Computed values

Crystal, Symmetry, Case, Theory, Remark, Result, experiment
HfTiSi2O8, I-4m2, "neutral Ti-on-Si antisite (site 1 of 2), 36-atom cell, from the pure elements", RPBE, doubtful: it includes the strain energy of another functional's geometry, defect formation enthalpy ΔH_f 0.24 eV, -
Zr₄CN₃, "Pm3̄m, No. 221", -, DFT (LDA), doubtful, average DOS within approximately ±0.4 eV of the Fermi level 0.297 states/eV per atom, -
V₂MoRu, "Fm3̄m, No. 225", -, DFT (PBEsol), -, average DOS within approximately ±0.2 eV of the Fermi level 0.524 states/eV per atom, -
epsilon-FeSi-type nickel monosilicide, -, "Bi_Si center, doped with 12.5% bismuth", DFT (PBEsol), -, unit-cell parameter a 4.622 Å; mean dopant–neighbour distance over the 7 closest atoms 2.705 Å; relative variation of the volume per atom 10.26 %, -
HfSnS₂Se₂, "Pm, No. 6", -, hybrid DFT (HSE06), doubtful: the gap is so narrow that the bands may be crossed or inverted, calculated energy gap 0.12 eV, -
MgGe₅O₆, "Pmm2, No. 25", -, rVV10, -, mean atomic volume 15.6 Å³ per atom, -
α-quartz-type beryllium difluoride, -, "(0001) slab, t_film = 10.6 Å", DFT (PBE), -, electron affinity (EA) 2.81 eV, -
Nb2AsP, Imm2, "(010) surface, 3.4 Å film", DFT (PBE), -, surface energy per unit area 1.81 J/m², -
wurtzite indium monoantimonide, "P6₃mc, No. 186", -, DFT (PBEsol), -, unit-cell parameter a 4.600 Å; c-axis lattice parameter 7.568 Å; mass per unit volume 5.666 g/cm³; avg. NN distance r_NN 2.822 Å; minimum interatomic distance 2.822 Å, "InSb (F-43m): density = 5.78 g/cm³ (300 K); InSb (P63mc): a = 4.571, c = 7.522 Å (nanostructure, X-ray diffraction)"
ScAlN₂, "P4/mmm, No. 123", "(110) slab, t_film = 8.7 Å", hybrid DFT (HSE06), -, calculated direct band gap 2.462 eV, -
fct CoPt, -, "(110) slab, t_film = 11.4 Å", DFT (PBEsol), -, net spin moment 1.20 μ_B/atom, -
Mg₄SSe₃, "P6̄m2, No. 187", "(112̄0) slab, t_film = 8.9 Å", DFT (PBEsol), -, electron affinity (EA) 3.23 eV, -
Ru₃Pd, "Pm3̄m, No. 221", -, DFT (PBEsol), -, enthalpy of formation 0.24 eV/atom, -
HfZrNi₂Sn₂, "R3m, No. 160", -, PET-OMat-S+D3(BJ) (machine-learned potential), -, enthalpy of formation -0.70 eV/atom, -
Ni₂GeSi, "Pmc2₁, No. 26", "(010) slab, t_film = 5.6 Å", DFT (PBE), -, average DOS within approximately ±0.2 eV of the Fermi level 0.654 states/eV per atom, -
Au₃Cu₅Sn₈, "P2/m, No. 10", "Ga_Sn center (site 3 of 4), doped with 12.5% gallium", DFT (r2SCAN), "doubtful: the k-mesh, or the interpolation on it, may be too coarse", unit-cell parameter a 5.212 Å; lattice constant b 4.145 Å; c-axis lattice parameter 14.59 Å, -
Ga2AsSb, P3m1, "(11-20) surface, 8.4 Å film", HSEsol, -, electron affinity (EA) 3.74 eV, -
WMoS₂Se₂, "Pm, No. 6", "2D slab, 2-layer slab", DFT (r2SCAN), doubtful, VBM depth below vacuum 5.93 eV, -
α-mercury diiodide, -, "2D slab, 5-layer slab", HSE06@PBE, -, VBM depth below vacuum 6.56 eV, -
PtNiGeSi, P21/m, "(010) surface, 7.2 Å film", DFT (PBE), -, work function 4.70 eV, -
PtHg4, Im-3m, "Mg substituting for Hg, 12.5% Mg", DFT (PBE), -, average DOS within approximately ±0.4 eV of the Fermi level 0.213 states/eV per atom, -
Y₂Sc₆AlInN₁₀, "P1, No. 1", -, DFT (LDA), -, electron effective mass 0.28 m_e, -
B₄Al₄P₆SbAs, "Imm2, No. 44", -, SCAN, doubtful: the gap is so narrow that the bands may be inverted, directional harmonic mean hole mass ⟨1/m_h*⟩⁻¹ 0.291 m_e, -
PbSn3O4, Amm2, "sheet, 2 layers", LAK, doubtful, electron affinity (EA) 2.37 eV, -